Computed values

Task: estimate the PBE result for InAgO (P4/mmm) (remark: without LO-TO splitting).
Answer: highest phonon wavenumber at q = 0 (without LO–TO splitting) 325 cm⁻¹

Q: What does PBE give for Pb2Zn2SeTe3 (Pmmm) (on the lattice of Pb2Sn2SeTe3)?
A: The DOS near E_F (about ±0.2 eV) is 0.364 states/eV per atom.

Q: What does PET-OMAD-S (machine-learned potential) give for Ru4GeSi3 (R3) (-1% biaxial strain in the (0001) plane)?
A: The E(ε) − E(0) is 3.162 meV per atom and the mean in-plane stress σ_∥ (positive = tensile) is -3.919 GPa.

Q: What does PBE give for YInSc2Al2N6 (C2) (-0.8% uniaxial strain along [010])?
A: The mean atomic volume is 11.3 Å³ per atom.

Q: What does PBE give for Pb3S2Se (P-3m1) (-0.8% biaxial strain in the (0001) plane) (remark: doubtful: so small a gap may close between the k-points)?
A: The theoretical energy band gap is 0.04 eV.

Q: What does PBEsol+D3(BJ) give for rhombohedral antimony(III) iodide (R-3) (at 4 GPa)?
A: The theoretical energy band gap is 1.73 eV.
When SbI3 (R-3) at ambient pressure is measured, the band gap is 2.1 eV (single crystal, 295 K, optical absorption).

Task: estimate the PBEsol result for Pt6Au5Zn (P-6m2) (+1.6% biaxial strain in the (10-10) plane).
Answer: DOS near E_F (about ±0.4 eV) 0.538 states/eV per atom, E(ε) − E(0) 7.774 meV per atom and mean in-plane stress σ_∥ (positive = tensile) 4.881 GPa

Q: What does PBE give for HfVO4 (P-42_1m) (-2% biaxial strain in the (001) plane)?
A: The net spin moment is 0.17 μB per atom.

Q: What does PBE give for a sheet of SnGeSSe (-1% uniaxial strain along a shortest lattice vector)?
A: The theoretical minimum direct band gap is 1.107 eV.

Q: What does HSE06 give for a two-dimensional (2D) nanosheet of LuNbN2Br2 (on the lattice of ScNbN2Br2) (remark: doubtful)?
A: The IP is 7.26 eV.

Task: estimate the PBEsol result for Ga7AlN6Sb2 (Pm).
Answer: DOS near E_F (about ±0.4 eV) 0.175 states/eV per atom

Q: What does PBE+D3(BJ) give for SnSi5C6 (P31m)?
A: The CBM effective mass is 0.38 m₀.